How well do first-principles methods describe CsNb6I11 (P6322)?

### Volume
| source | value | notes |
|---|---|---|
| r²SCAN+rVV10 | 35.11 Å³/atom | calculated |
| lab | 34.67 Å³/atom | diffraction |